[optB88-vdW] Pb4SSe2Te in P2/m, (001) biaxial strain, ε = +1.6%: energy relative to the unstrained cell = 3.264 meV/atom, mean in-plane stress, positive in tension = 1.023 GPa
[vdW-DF-cx] Cs2AuBr in Fm-3m: lowest optical phonon at the zone centre (negative if imaginary) = 56.88 cm⁻¹
[DFT-PBEsol] Mn5Ge in Cmmm (remark: doubtful): longitudinal speed of sound in a polycrystal = 6.199 km/s, transverse speed of sound in a polycrystal = 3.249 km/s, elastic Debye temperature = 484.7 K
[DFT (LDA)] NbVAu8 in Cmmm: density of states within about 0.2 eV of the Fermi level = 0.583 states/eV per atom, largest spin moment on one atom = 0.000 μB
[DFT-HSE06] Pd4S in P-421c, uniaxial strain ∥ [100]: +3.6% (remark: without LO-TO splitting): highest zone-center phonon = 369 cm-1
[N12] CdSnPAs in I212121, +2% (100) biaxial strain, out-of-plane dimension fixed: lowest optical phonon at the zone centre (negative if imaginary) = 56.90 cm⁻¹
[DFT (LDA)] RhGeO4 in Cmmm, uniaxial strain ∥ [010]: +2%: volume = 10.0 Å³/atom
[B1WC] MnZnS2 in P-4m2: calculated band gap = 2.76 eV
[PET-MAD-S 1.6 (machine-learned potential)] InGa3P2Sb2 in P-4m2, (001) biaxial strain, ε = -1%: lowest optical phonon at the zone centre (negative if imaginary) = 56.32 cm⁻¹
[MACE-MPA-0 (machine-learned potential)] PtNi2Si in I4/mcm: bulk modulus = 204 GPa
[DFT-PBEsol] CrSe2 in Pa-3: magnetic moment = 0.70 μB/atom
[DFT-PBEsol] Ba2GaNbO6 in Fm-3m (remark: doubtful): electron effective mass = 1.59 m_e
[DFT-PBEsol] Ti3MoC3N in R3m: volume = 9.8 Å³/atom
[DFT-r2SCAN] SbTeSe in P-1 (remark: doubtful: the cell's symmetry or starting geometry may have kept it from a lower structure): volume = 31.9 Å³/atom
[DFT-PBEsol] gamma′-Ni4N, (001) biaxial strain, ε = +1.2%: density of states within about 0.2 eV of the Fermi level = 1.663 states/eV per atom, spin polarisation near the Fermi level = -46.77 %, largest spin moment on one atom = 0.664 μB, energy relative to the unstrained cell = 3.970 meV/atom, mean in-plane stress, positive in tension = 5.064 GPa
[DFT-PBEsol] Pt2Mo-type VNi2 in Immm, (010) biaxial strain, ε = -0.8%: volume = 10.9 Å³/atom [observed: unstrained VNi2 (Immm): volume = 11.57 Å³/atom (diffraction)]
[DFT-PBEsol] AuIn2 in Fm-3m, uniaxial strain ∥ [110]: +1.5%: lowest optical phonon at the zone centre (negative if imaginary) = 113.1 cm⁻¹
[HISS] Na2Pd3Se4 in Fmmm: calculated smallest direct gap = 1.694 eV, hole mass (harmonic mean over directions) = 0.784 m_e
[DFT-PBEsol] IrZn2Ge in P63/mmc: lowest optical phonon at the zone centre (negative if imaginary) = 58.85 cm⁻¹, resistivity from phonons at 300 K (in the basal plane) = 13.82 μΩ cm, resistivity from phonons at 300 K (along c) = 94.70 μΩ cm, electron-phonon coupling constant λ = 0.450, electrons' mean free path at 300 K = 9.551 nm
[r²SCAN+D3(BJ)] 1T-GeS2: calculated smallest direct gap = 1.530 eV
[PBEsol+SOC] SnGeSe4 in C2, under uniaxial strain of -3% in the [100] direction, other dimensions fixed: calculated band gap = 1.37 eV
[DFT-r2SCAN] AuZn2Ge in P63/mmc: formation energy = 0.16 eV/atom
[DFT-r2SCAN] tetragonal SrHfO3, (110) biaxial strain, ε = -1.5%: lowest optical phonon at the zone centre (negative if imaginary) = -98.01 cm⁻¹, mean electronic relative permittivity = 4.091, long-wavelength refractive index (mean over directions) = 2.022
[DFT-HSE06] YZrIn in P63/mmc: lowest optical phonon at the zone centre (negative if imaginary) = -161.4 cm⁻¹